We ran DFT-r2SCAN on tetragonal Ag4Nb [#87] (-2% equibiaxial strain in (001)) (remark: without LO-TO splitting) and found that its top optical phonon is 188 cm⁻¹. We ran DFT-r2SCAN on tetragonal ordered ZrIn0.5Al0.5 [#123] and found that its lattice constant a is 3.075 Å, its lattice constant c is 8.702 Å, its density is 6.545 g/cm³ and its mean distance to the nearest neighbour is 2.992 Å. When monoclinic SnO2 [#4] is calculated with r2SCAN+SOC, the volume is 22 Å³ per atom. When SnO2 (P42/mnm) is measured, the volume is 11.92 Å³/atom (diffraction). When γ-MoC [#187] (+1% equibiaxial strain in (0001)) is calculated with HSE03, the density of states within about 0.2 eV of the Fermi level is 0.175 states/eV per atom, the mean Fermi velocity is 6.089 10⁵ m/s, the energy relative to the unstrained cell is 5.523 meV/atom and the mean in-plane stress, positive in tension is 8.481 GPa. We ran MACE-MPA-0 (machine-learned potential) on tetragonal ordered PbSe0.25Te0.75 [#123] (-3% equibiaxial strain in (110)) and found that its volume is 32 Å³ per atom. When baddeleyite-type HfO2 (-1.2% uniaxial strain parallel to [100]) is calculated with PBE0, the calculated smallest direct gap is 6.545 eV. Experiment gives unstrained HfO2 (monoclinic, P21/c) a smallest direct gap of 5.61 eV (powder, 300 K, diffuse reflectance). We ran DFT-HSE06 on BaTiAs2O8 [C2/m] and found that its calculated band gap is 4.4 eV. We ran DFT-PBEsol on hexagonal CSi3 [#187] (+0.75% equibiaxial strain in (0001)) and found that its volume is 15 Å³ per atom.